DFT results

| Formula | Space group | Case | Functional | V/N [Å3/atom] | expt. |
|---|---|---|---|---|---|
| C15 YAl2 | - | - | SCAN | 20.2 | - |
| layered hexagonal AlN | P6_3/mmc, #194 | +1.5% biaxial strain in the (10-10) plane | PBEsol | 9.9 | unstrained AlN (P63mc): volume = 10.43 Å³/atom (diffraction) |
| Au4OS | P-43m, #215 | - | r2SCAN | 20.6 | - |
| Ga4Al2P5As | Cm, #8 | - | PBEsol | 20.6 | - |